Computed values

| compound | symmetry | system | theory | remark | result | experimental value |
|---|---|---|---|---|---|---|
| tetragonal RuTa | P4/mmm | P = 12 GPa | LAK | - | average DOS within approximately ±0.2 eV of the Fermi level 0.862 states/eV per atom; ⟨vF⟩ 5.228 10⁵ m/s | - |
| MoCu5 | P-62m | on the lattice of MoPd5 | SevenNet-l3i5 (machine-learned potential) | - | elastic stiffness coefficient c44 5.79 GPa; Poisson's ratio νH in the Hill approximation 0.391; polycrystalline P-wave velocity 2.980 km s⁻¹; polycrystalline transverse sound velocity 1.260 km s⁻¹; Debye temperature from elastic constants 171.1 K | - |
| tetragonal Au₃InMg₄ | P4/mmm | - | PET-OMat-S (machine-learned potential) | - | V/N 19.1 A^3/atom | - |
| tetragonal Co₂P | I4/mmm | - | HSEsol | - | G_VRH 137.3 GPa; Young's modulus E in the Hill approximation 353.7 GPa; Poisson's ratio νH in the Hill approximation 0.288; polycrystalline P-wave velocity 7.701 km s⁻¹; polycrystalline transverse sound velocity 4.204 km s⁻¹; Debye temperature from elastic constants 635.4 K | - |
| monoclinic ordered Rb₀.₄Na₀.₆Br | C2/m | -1% uniaxial deformation along [001] | DFT (r2SCAN) | - | distance from sodium to the furthest atom in its first coordination sphere 3.055 angstrom; average lateral strain 0.300 % | - |
| trigonal C₆Nb₂Si₃W | P3m1 | shear strain of +4.5% between the [112̄0] and [0001] directions | DFT (r2SCAN) | - | average DOS within approximately ±0.4 eV of the Fermi level 0.365 states/eV per atom; strain-induced change in total energy 4.425 meV atom⁻¹; shear stress 2.539 GPa | - |
| cubic RuTi₃ | Pm3̄n | - | DFT (r2SCAN) | - | V/N 15.6 A^3/atom | - |
| GaAl3P2As2 | Amm2 | -2.4% biaxial strain in the (010) plane | hybrid DFT (HSE06) | - | lattice constant a 3.850 angstrom; lattice constant b 8.008 angstrom; unit-cell edge length c 10.88 angstrom; theoretical density 3.587 g/cm³; mean NN distance 2.370 angstrom; min. Ga–1NN distance 2.353 angstrom | - |
| bcc Ar | Im3̄m | P = 4 GPa | HSE06+BSE | - | binding energy Eb of the lowest-energy direct exciton 1.586 eV; energy of the first bright exciton 9.247 eV; RI at 589 nm (incl. excitons) 1.551 | Ar (solid, Fm-3m) at ambient pressure: exciton binding energy = 2.1 eV (single crystal, n=1 Frenkel exciton), refractive index = 1.29 (at 488 nm, 60 K) |
| BaGeAs2O8 | C2/m | - | hybrid DFT (HSE06) | - | lowest photon energy hν with α ≥ 10 μm⁻¹ 6.323 eV; R(589 nm) 7.461 %; real refractive index (589 nm) 1.752; extinction coefficient at 589 nm 0.000; real refractive index (193 nm) 2.109; extinction coefficient at 193 nm 0.170 | - |
| N-Nb₂O₅ | - | (001) biaxial strain, ε = -1% | DFT-PBEsol | - | strain-induced change in total energy 3.546 meV atom⁻¹; mean in-plane stress (negative in compression) -4.004 GPa | - |
| beta-MgMoO₄ | - | under uniaxial strain of +4.5% in the [100] direction, other dimensions fixed | hybrid DFT (HSE06) | - | theoretical electronic band gap 5.32 eV | unstrained MgMoO4 (C2/m): band gap = 4.97 eV (single crystal, optical absorption edge) |
| triclinic CH₃F₂NOS | P1̄ | (100) biaxial strain, ε = -2% | HISS | - | theoretical electronic band gap 7.92 eV | - |
| orthorhombic IrO₈Ti₂W | Cmm2 | +1.5% uniaxial deformation along [001] | DFT-PBEsol | - | V/N 10.8 A^3/atom | - |
| rhombohedral AsBiLaLu | R3m | - | WC | doubtful: it includes the strain energy of another functional's geometry | formation energy per atom -1.18 eV atom⁻¹ | - |
| rhombohedral Ga₂GeO₆Zn | R3 | - | hybrid DFT (HSE06) | - | theoretical electronic band gap 4.31 eV | - |